Calculated properties

baylissite (K2Mg(CO3)2·4H2O) / r2SCAN+rVV10 / elastic constant (C44) 16.1 GPa / elastic constant (C55) 12.5 GPa / elastic constant (C66) 10.1 GPa / elastic constant (C15) 7.7 GPa / elastic constant (C25) 6.0 GPa / elastic constant (C35) -0.2 GPa
La5Sn3Br (space group P63/mcm, No. 193) / r2SCAN / volume 31.9 Å³/atom; vs expt.: volume 30.97 Å³/atom (diffraction)
ZrPdAuAl (space group P63mc, No. 186) / r2SCAN / states at the Fermi level per eV per atom of its element (Zr 4d) 1.22 / states at the Fermi level per eV per atom of its element (Pd 4d) 0.38 / states at the Fermi level per eV per atom of its element (Au 5d) 0.19 / states at the Fermi level per eV per atom of its element (Al 3p) 0.57
CuMoC2O4NH5 (space group P-1, No. 2) / r2SCAN / mean Bader charge (N) -1.10 e / mean Bader charge (H) 0.14 e / mean Bader charge (Cu) 1.22 e / mean Bader charge (Mo) 2.70 e / mean Bader charge (C) 0.30 e / mean Bader charge (O) -1.04 e
Ca3MgFe2(CO3)6 (space group P-1, No. 2) / r2SCAN+U / shear modulus 37.9 GPa / Young's modulus 101 GPa / Poisson ratio 0.33 / density 3.14 g/cm³ / hydrostatic bulk modulus 95.1 GPa / universal anisotropy index 1.7
BaAu3In4 (space group P4/mmm, No. 123) / r2SCAN / permittivity at 633 nm (ε1) -16 / permittivity at 633 nm (ε2) 20
InAlCl4 (space group Pnma) / r2SCAN+rVV10 / density 2.78 g/cm³
Ni2AuSe4 (space group P-1, No. 2) / r2SCAN (remark: metallic, and in good metals electrons carry most of the heat) / bulk over shear modulus 3.00 / longitudinal sound speed 2.59 km/s / transverse sound speed 1.25 km/s / mean sound speed 1.40 km/s / Debye temperature 149 K / minimum lattice thermal conductivity 0.36 W/(m K)
Ni3P (space group Pnma) / r2SCAN / states at the Fermi level per eV per atom of its element (Ni 3d) 0.57 / states at the Fermi level per eV per atom of its element (P 3p) 0.31
Hf3CoRu2 (space group P4/mmm, No. 123) / r2SCAN / interband ε2 (0.5 eV) 24 / interband ε2 (0.75 eV) 15 / interband ε2 (1 eV) 18 / interband ε2 (1.25 eV) 20 / interband ε2 (1.5 eV) 21 / interband ε2 (2 eV) 19
YNiCu (space group Pmma, No. 51) / r2SCAN / permittivity at 633 nm (ε1) -5.4 / permittivity at 633 nm (ε2) 21
RbRuF6 (space group R-3m, No. 166) / r2SCAN / nearest neighbours (Ru–F) 1.87 Å / nearest neighbours (Rb–F) 2.95 Å